DFT results

r2SCAN gives tetragonal MnNiZn6 (I4/mmm, No. 139) (external pressure of 3 GPa) an average volume per atom of 12.9 Å³ per atom. PBEsol gives MnPt3Ni4 (P4/mmm) (+1% biaxial strain in the (001) plane) (remark: not the ground state) an average volume per atom of 12.6 Å³ per atom. Experiment gives Sc2O3 (Ia-3) a volume of 11.96 Å³/atom (diffraction). MACE-MPA-0+D3(BJ) (machine-learned potential) gives monoclinic Sc2O3 (C2/m, No. 12) an average volume per atom of 12.1 Å³ per atom. PBEsol predicts that RuWO5 (C2/c) has an average volume per atom of 14.9 Å³ per atom. PET-OMat-S (machine-learned potential) predicts that tetragonal ReNiSn (P4/nmm, No. 129) has an average volume per atom of 17.2 Å³ per atom. PBEsol predicts that tetragonal Nb3Al4 (I4/mmm, No. 139) has an average volume per atom of 16.7 Å³ per atom. MACE-MPA-0 (machine-learned potential) gives tetragonal Zn5SeTe4 (I-4, No. 82) an average volume per atom of 28.5 Å³ per atom. r2SCAN+rVV10 predicts that Hf4Se2TeS5 (Cm) has an average volume per atom of 24.6 Å³ per atom. r2SCAN gives tetragonal Fe2CoPdNi4 (P4/mmm, No. 123) an average volume per atom of 11.5 Å³ per atom. rev-vdW-DF2 predicts that monoclinic SnS2 (P2_1/c, No. 14) has an average volume per atom of 27.1 Å³ per atom. Experimentally, C6H11NO2 (P-1) has a volume of 8.07 Å³/atom (293 K, diffraction). rVV10 predicts that triclinic C6H11NO2 (P-1, No. 2) (remark: doubtful: the cell isn't fully relaxed) has an average volume per atom of 7.6 Å³ per atom. r2SCAN predicts that monoclinic IrCu3 (C2/m, No. 12) (-1% biaxial strain parallel to (001)) has an average volume per atom of 12.3 Å³ per atom.